First-principles data

Within DFT-r2SCAN, tetragonal Ge2Os2Th [P4/nmm, No. 129] is found to have an atomic volume of 18.4 Å³/atom.
Within r2SCAN+U, monoclinic Ba2CoO6Pt [C2/m, No. 12] is found to have an atomic volume of 14.5 Å³/atom.
Experiment gives BiFeO3 (R3c) a volume of 12.40 Å³/atom (10 K, diffraction). Within DFT-r2SCAN, BiFeO3 [Cm] is found to have an atomic volume of 13.5 Å³/atom.
Within DFT-r2SCAN, orthorhombic LuNiP [Pnma, No. 62] is found to have an atomic volume of 15.0 Å³/atom.
tetragonal LiMgNaSn [P4/nmm, No. 129] (no spin) was studied in DFT-r2SCAN, where its atomic volume equals 21.4 Å³/atom.
rhombohedral AlF6Gd [R-3, No. 148] was studied in DFT-r2SCAN, where its atomic volume equals 14.8 Å³/atom.
Within DFT-r2SCAN, trigonal As2HfLi2 [P-3m1, No. 164] is found to have an atomic volume of 18.3 Å³/atom.
CoSbSe [P213] (no spin) was studied in DFT-r2SCAN, where its atomic volume equals 18.1 Å³/atom.
cubic LaO6PaRa2 [Fm-3m, No. 225] was studied in DFT-r2SCAN, where its atomic volume equals 18.8 Å³/atom.
In experiments on CaO4W (I41/a), the volume is 13.04 Å³/atom (298 K, diffraction). tetragonal CaO4W was studied in DFT-r2SCAN, where its atomic volume equals 13.0 Å³/atom.
orthorhombic Mg2O4Ti [Pnma, No. 62] was studied in DFT-r2SCAN, where its atomic volume equals 11.2 Å³/atom.
Within DFT-r2SCAN, MgNi2RuB2 [P6222] (no spin) is found to have an atomic volume of 10.6 Å³/atom.